First-principles data

Formula	Symmetry	Case	Method	Remark	Result	lab value
orthorhombic lanthanum indate	-	ion: O, by: vacancy, directions: 1	a search for hops corrected in HSE06 (with a learned potential, which alone relaxed some or all structures)	here with no correction for the supercell's size	HSE06 migration energy for vacancy-mediated O diffusion along the most favorable pathway 0.46 eV	-
bismuth dioxide	P2₁/c, no. 14	-	HSE06	-	calculated band gap 1.28 eV	BiO2 (C2/c): optical gap = 2.0 eV (at an unstated temperature)
chalcopyrite copper gallium diselenide	-	-	r²SCAN+rVV10	-	calculated Eg (direct) 0.57 eV	band gap = 1.6 eV
MgZnSiO₄	Pnma, no. 62	(110) surface	r²SCAN	-	E_surf 1.37 J m-2	-